Simulation summary

r2SCAN predicts that the (010) ZrNb2C3 surface [#71] (remark: on (010), N next to Zr, H to C) has a r2SCAN energy of NH3 fragments coadsorbed on neighboring sites of -0.14 eV. r²SCAN+rVV10 gives Cs3In2AlTe6 [#140] a calculated density of 5.15 g/cm3, a formation energy with respect to competing phases of 9 meV per atom and a cohesive energy of 3.14 eV per atom. r²SCAN+rVV10 gives KS9 [#4] a calculated density of 1.95 g/cm3, a formation energy with respect to competing phases of 33 meV per atom and a cohesive energy of 3.08 eV per atom. r2SCAN predicts that LiNb2O3(OH) [#11] has a formation energy of -2.33 eV per atom. r2SCAN gives CsNi2Si2 [#139] a cell volume per atom of 22.2 Å³ per atom. In experiments on Zr2InC (P63/mmc), the density is 7.1 g/cm³. PBEsol predicts that Zr2InC MAX phase [#194] has a calculated density of 7.17 g/cm3, a formation energy with respect to competing phases of -43 meV per atom and a DOS at the Fermi level of 0.27 per eV per atom. r²SCAN+U gives the (01-12) Al4Mo2O9 surface [#165] an ionisation energy of 5.38 eV. HSE06 gives LiHgSi3B3O12 [#2] a calculated VBM–CBM gap of 5.25 eV. r²SCAN+rVV10 predicts that CsHf4Ti2Si10Te2 [#25] has a modulus of rigidity of 71 GPa and an E of 172 GPa. r2SCAN predicts that K2Ir3Ge2As [#63] has a calculated density of 8.03 g/cm3, a cohesive energy of 4.62 eV per atom and a DOS at the Fermi level of 0.169 per eV per atom. r²SCAN+rVV10 gives Rb2Si4O9 [#157] (remark: with most of the surface rearranged) a Wulff-averaged surface energy of 0.34 J/m2, a largest {hkl} Wulff area fraction of 86 %, an ECS flatness of 1 and a formation energy of a 5 nm nanoparticle of -2.772 eV per atom. r2SCAN predicts that the (001) surface of ScPt2 [I41/amd] has an E_surf of 1.86 J/m2. the study of a defect (r²SCAN+rVV10, against HSE06's band edges, with one trapped carrier's self-interaction removed) predicts that a N-for-Se substitution in ZnInAl2AsSe4 [#1] has a defect formation energy E_f (EF at midgap, most favorable chemical potentials) of 2.22 eV. Experimentally, CuGaO2 (R-3m) has a band gap of 2.55 eV (powder, optical absorption). HSE06 gives delafossite copper gallium oxide a calculated VBM–CBM gap of 2.42 eV. r2SCAN predicts that Sr2BiCuTi2O9 [#9] has a calculated density of 6.37 g/cm3 and a cohesive energy of 5.56 eV per atom. HSE06 gives GeSbSe [#12] a calculated min. direct gap of 1.13 eV and a calculated SOC-corrected band gap of 0.53 eV. r2SCAN predicts that SrCoN [#131] has a cell volume per atom of 16.9 Å³ per atom. r2SCAN predicts that the (110) Ti5TcO12 surface [#113] has an ionisation energy of 5.83 eV. r²SCAN+U predicts that nickel sesquioxide [#12] has a cell volume per atom of 10.1 Å³ per atom. HSE06 gives LaAlF6 [#148] a calculated VBM–CBM gap of 8.90 eV. When Cu2GaAlTe4 (alloy, I-42d) is measured, the band gap is 1.45 eV (nanostructure) and the band gap is 1.65 eV (film, optical absorption). HSE06 predicts that Cu2GaAlTe4 [#82] has a calculated min. direct gap of 1.68 eV, a calculated SOC-corrected band gap of 1.42 eV, a calculated density of 5.51 g/cm3 and a formation energy with respect to competing phases of 0 meV per atom. r2SCAN gives the (110) Pd3Pb3Bi4 surface [#83] an E_surf of 0.49 J/m2. r2SCAN gives YThGe2 [#38] a magnetic moment per atom of 0.00 Bohr magnetons per atom. DD-RSH-CAM with spin-orbit coupling predicts that RbBa2Sr2Ca2H5S4 [Ccce] has a calculated VBM–CBM gap of 4.20 eV.